When SiO2 (P3221) is measured, the volume is 12.54 Å³/atom (diffraction). vdW-DF3-opt1 gives pyrite-type SiO2 a cell volume per atom of 7 Å³/atom.

DFT (r2SCAN) predicts that MgGe4O9 (space group C2) has a formation enthalpy of -1.9 eV atom⁻¹.

rev-vdW-DF2 predicts that CaCd2ZnSe4 (space group R3m) (at 4 GPa) has a cell volume per atom of 27 Å³/atom.

DFT (r2SCAN) predicts that Al3GaGd (space group I4mm) has a density of electronic states g(E) within roughly 0.2 eV on either side of the Fermi level of 0.483 states/eV per atom, a near-EF spin polarization of -4.35 % and a maximum atom-resolved spin moment of 7.191 μB.

RPA@r2SCAN predicts that ordered ZrSe0.75S0.25 (space group I4mm) has a formation enthalpy of -1.4 eV atom⁻¹.

DFT (LDA) predicts that Rb2VCl3F (space group Immm) (+0.8% uniaxial strain along [001]) (remark: not the ground state) has a total magnetic moment per atom of 0.4 Bohr magnetons per atom.

DFT (r2SCAN) gives ordered Ta0.5Nb0.5Mo2 (space group P-3m1) a lattice constant a of 4.499 angstrom, a c lattice constant of 5.584 angstrom, a D_calc of 11.16 g/cc and a ⟨dNN⟩ of 2.752 angstrom.

SOGGA gives BeAg2SnTe3Se (space group P1) a cell volume per atom of 28 Å³/atom.

r2SCAN+rVV10 predicts that HfTe2 (space group P6_3mc) (at the lattice parameters of TiTe2) has a minimum optical phonon frequency ω_min at the Γ point (imaginary modes negative) of 23.24 1/cm.

DFT (PBEsol) gives yellow-phase PbRbI3 a formation enthalpy of -1.2 eV atom⁻¹.

PET-OMat-S (machine-learned potential) predicts that ZrNiCu2O4 (space group P2/m) has a bulk modulus B0 of 129 GPa.

hybrid DFT (HSE06) predicts that BiAg3S4 (space group C2/m) has a calculated Eg of 0.0 eV.

DFT (PBEsol) gives In2LiAsS2 (space group I-4m2) a hole effective mass mh* harmonically averaged over directions of 0.255 m_e, a polycrystalline shear modulus in the Voigt-Reuss-Hill approximation of 19.59 GPa, a Hill Young's modulus EH of 51.05 GPa, an elastic stiffness constant C11 of 88.53 GPa and an elastic stiffness constant C12 of 22.32 GPa.

TM gives Co3Fe2Si (space group P-3m1) a density of electronic states g(E) within roughly 0.2 eV on either side of the Fermi level of 0.665 states/eV per atom, a near-EF spin polarization of -48.59 % and a maximum atom-resolved spin moment of 2.823 μB.

DFT (r2SCAN) gives Ni2FeTe4 (space group C2/m) (at a pressure of 5 GPa) a lattice constant a of 12.22 angstrom, a unit-cell parameter b of 3.847 angstrom, a c lattice constant of 6.540 angstrom, a D_calc of 8.556 g/cc, a ⟨dNN⟩ of 2.534 angstrom and a minimum first-shell distance around Te of 2.523 angstrom.

GW (G0W0@r2SCAN) gives Ga3InNP2As (space group Pmm2) ((001) plane strained biaxially by +3%, remaining dimensions unchanged) a calculated direct gap Eg,dir of 0.507 eV.